{"formula": "Fe10Si", "case": "film, in (100) orientation,, thickness of about 10 Å, with substitution of the outermost Fe by Ru", "xc": "HSE06", "remark": "doubtful", "workfunction [eV]": 4.05}
{"formula": "HfWSi", "sg": "Pnma", "case": "(100) surface, 10.3 Å film", "xc": "PBEsol", "workfunction [eV]": 3.50}
{"formula": "Mg4YCu2", "sg": "R-3m", "xc": "OFR2", "remark": "doubtful: it includes the strain energy of another functional's geometry", "heat of formation [eV per atom]": -0.08}
{"formula": "Fe3Ge", "sg": "Pm-3m", "xc": "BLYP", "density of states within about 0.4 eV of the Fermi energy [states/eV per atom]": 0.925, "largest atomic spin magnetic moment [μ_B]": 2.184, "experiment": "ordered moment 2.2 μB (for Fe, by magnetisation measurements)"}
{"formula": "Na2PdCl6", "sg": "R-3", "case": "2D form, N = 2 layers", "xc": "LDA", "IP [eV]": 7.87}
{"formula": "Fe2Pt2PdMn3", "sg": "C2/m", "xc": "SOGGA", "density of states within about 0.4 eV of the Fermi energy [states/eV per atom]": 1.310, "spin polarisation near the Fermi level [%]": -7.06, "largest atomic spin magnetic moment [μ_B]": 3.233}
{"formula": "CoPS", "sg": "P21/c", "case": "(010) surface plane, d_slab = 10.7 Å", "xc": "r2SCAN", "conduction band minimum below the vacuum level [eV]": 4.85}
{"formula": "Hf3Co2Zn3", "sg": "P31m", "case": "Ni at the Co position (NiCo), substitution level 1/6", "xc": "PBEsol", "substitution energy [eV]": -0.13}